* Sc2SiTe (space group #166): GGA-PBEsol (remark: without LO-TO splitting) top zone-centre optical mode 322 cm-1
* Al3NiIr2Ti3 (space group #189), +4.5% biaxial (0001) strain at constant perpendicular cell length: r²SCAN (remark: without LO-TO splitting) top zone-centre optical mode 314 cm-1
* rock salt calcia (space group #225): GGA-PBEsol (remark: without LO-TO splitting) top zone-centre optical mode 273 cm-1 [measured: highest zone-centre phonon 295 cm⁻¹ (infrared dielectric response)]
* SnBa3S4 (space group #25), P = 2 GPa: GGA-PBEsol (remark: without LO-TO splitting) top zone-centre optical mode 265 cm-1
* CuTaTi (space group #129), P = 3 GPa: HISS (remark: without LO-TO splitting) top zone-centre optical mode 269 cm-1
* cadmium gallium oxide spinel: GGA-PBEsol (remark: without LO-TO splitting) top zone-centre optical mode 692 cm-1
* Al2Ag2Mg (space group #12): r²SCAN (remark: without LO-TO splitting) top zone-centre optical mode 342 cm-1
* Ir2Cd3 (space group P-3m1), on the lattice of Ir2In3: r²SCAN (remark: without LO-TO splitting) top zone-centre optical mode 217 cm-1